Simulation summary

wurtzite lithium bromide (P63mc) | r2SCAN meta-GGA | shear modulus (Hill average) 7.02 GPa | Young's modulus (Hill average) 18.92 GPa | energy relative to the rocksalt structure -0.72 meV/atom | Poisson's ratio (Hill average) 0.348 | longitudinal speed of sound in a polycrystal 3.255 km/s [experiment: LiBr (Fm-3m): Poisson's ratio 0.267 (single crystal, 300 K); LiBr (NaCl structure, Fm-3m): shear modulus 15.02 GPa (polycrystal, 298 K, Voigt-Reuss-Hill average of single-crystal constants, from single-crystal elastic constants), Young's modulus 37.67 GPa (polycrystal, 298 K, Voigt-Reuss-Hill average of single-crystal constants, from single-crystal elastic constants); LiBr (rock salt, Fm-3m): longitudinal speed of sound 3.613 km/s (300 K, Hill average of single-crystal elastic constants, ultrasonic pulse)]
trigonal ordered Si0.5Ge0.5 (P-3m1) | GGA-PBE | shear modulus (Hill average) 53.91 GPa | Young's modulus (Hill average) 130.1 GPa | elastic constant C11 154.5 GPa | elastic constant C12 40.32 GPa | elastic constant C13 25.02 GPa | elastic constant C33 175.1 GPa
ZrTi3Si4 (Pmc21), Pmc21 order with 40% unlike pairs | SevenNet-l3i5 (machine-learned potential) | shear modulus (Hill average) 80.20 GPa | Young's modulus (Hill average) 203.8 GPa | highest zone-centre vibration of the computed cell 430.5 cm⁻¹ | energy relative to the P21/m order -4.967 meV/atom | Poisson's ratio (Hill average) 0.270 | longitudinal speed of sound in a polycrystal 7.453 km/s
gallium antimonide-I | optB88-vdW | shear modulus (Hill average) 27.79 GPa | Young's modulus (Hill average) 68.58 GPa | elastic constant C11 69.27 GPa | elastic constant C12 29.75 GPa | elastic constant C44 34.93 GPa | Poisson's ratio (Hill average) 0.234 [experiment: shear modulus 35.4 GPa (zincblende, isotropic polycrystal average), Young's modulus 85 GPa (polycrystal, 298 K), C11 88.3 GPa (zincblende, 300 K), C12 40.3 GPa (cubic), C44 43.22 GPa (single crystal, 300 K), Poisson's ratio 0.31 (zincblende)]